First-principles data

Within r2SCAN+rVV10, CuAlSn2O6 [R3] is found to have a volume per atom of 10.8 Å^3/atom.
Within r2SCAN meta-GGA, RhYLiAs [F-43m] is found to have a volume per atom of 16.4 Å^3/atom.
Within r2SCAN+D3(BJ), ordered MgSi0.5Sn0.5 [I4/mmm] is found to have a volume per atom of 19.9 Å^3/atom.
AlYCd [P6_3/mmc] was studied in r2SCAN meta-GGA, where its volume per atom equals 22.9 Å^3/atom.
SnBeSSe [P3m1] was studied in GGA-PBEsol, where its volume per atom equals 23.6 Å^3/atom.
Within PET-OMAD-S (machine-learned potential), Ga2Pt3Sr [P6/mmm] is found to have a volume per atom of 18.0 Å^3/atom.
Hg3BeS4 [I-42m] (-1% (001) biaxial strain) was studied in r2SCAN meta-GGA, where its volume per atom equals 22.3 Å^3/atom.
BiCaPb2Br2Cl [P4/mmm] was studied in HSE06 hybrid DFT, where its volume per atom equals 35.3 Å^3/atom.
PdNiP [P-62m] was studied in r2SCAN meta-GGA, where its volume per atom equals 12.5 Å^3/atom.
Rh3Zr2Y [P4/mmm] was studied in MS-B86bl, where its volume per atom equals 18.6 Å^3/atom.
α-quartz GeO2 [P3121] (+0.8% uniaxial strain along [1-100]) was studied in GGA-PBEsol, where its volume per atom equals 13.7 Å^3/atom. Measurements on unstrained GeO2 (P3121) find a volume of 13.54 Å³/atom (298 K, diffraction).
AuPdRhZr [Pmmm] (-1.6% [010] uniaxial strain) was studied in PET-MAD-S 1.6 (machine-learned potential), where its volume per atom equals 16.3 Å^3/atom.
SrCuZn [P4/nmm] was studied in PET-MAD-S 1.6 (machine-learned potential), where its volume per atom equals 23.5 Å^3/atom.
Within SCAN, In4Al2AsBi5 [P3m1] is found to have a volume per atom of 34.3 Å^3/atom.
Within r2SCAN meta-GGA, TaPd4 [I4/m] is found to have a volume per atom of 15.2 Å^3/atom.
In2GaAlP4 [Cm] was studied in SOGGA11, where its volume per atom equals 23.1 Å^3/atom.